| crystal | space group | system | expt. | method | remark | result |
|---|---|---|---|---|---|---|
| RbCaBr2I | #51 | +2.4% strain along [001], no Poisson relaxation | - | LDA | doubtful | hole effective mass (harmonic mean over directions) 1.049 m_0 |
| SnAs2Se2Te2 | - | isolated sheet | - | rVV10 | - | average two-dimensional elastic modulus E_2D 83.58 N/m |
| LaScAl2O6 | #164 | - | - | HSE06 | - | calculated minimum vertical band gap 5.440 eV |
| hexagonal close-packed thulium | - | -3% [11-20] uniaxial strain | unstrained Tm (P63/mmc): volume = 30.10 Å³/atom (diffraction) | PBEsol | - | V/N 30.5 Å^3/atom |
| BAlPSb | Pmm2 | - | - | PBE+D3(BJ) | - | mean density of states in a window of roughly ±0.2 eV centred on E_F 0.300 states/eV per atom; avg. Fermi velocity v_F 5.818 10⁵ m/s |
| TiMo | #65 | - | - | LDA | - | mean density of states in a window of roughly ±0.2 eV centred on E_F 1.086 states/eV per atom; avg. Fermi velocity v_F 4.855 10⁵ m/s |
| YInN2 | #166 | - | - | PBEsol | - | B_0 172 GPa |
| YSiGeNbSe8 | I-4m2 | - | - | r²SCAN | - | calculated minimum vertical band gap 0.377 eV |
| elpasolite Cs2LiLaCl6 | Fm-3m | - | - | r²SCAN | without LO-TO splitting | highest Γ-point phonon frequency 275 cm-1 |
| LaGd3O6 | #6 | - | - | MACE-MPA-0 (machine-learned potential) | - | V/N 15.0 Å^3/atom |
| wurtzite carborundum | - | input structure: wurtzite (B4) | - | r²SCAN | doubtful: it includes the strain energy of another functional's geometry | total energy with respect to the P63mc structure (form 1) 3.82 meV per atom |
| Mg2CuZnO4 | #99 | - | - | AM05 | - | mean density of states in a window of roughly ±0.2 eV centred on E_F 0.400 states/eV per atom; maximum local spin moment 0.000 Bohr magnetons |
| Sc2InGaO6 | R3 | - | - | HSE06 | - | calculated minimum vertical band gap 4.897 eV |
| ordered ZrS0.4Se1.6 | #164 | - | - | PBE+D3(BJ) | - | calculated density 5.385 g/cc; nearest-neighbor distance averaged over all atoms 2.647 Å; lattice parameter a 3.711 Å; ⟨d⟩ from the Zr site to its 6 NNs 2.656 Å |
| TlGaSSe | - | isolated sheet | - | PBEsol | doubtful | electron affinity 4.61 eV |
| K4SnS4 | #215 | - | - | SevenNet-0 (machine-learned potential) | - | formation energy -0.99 eV/atom |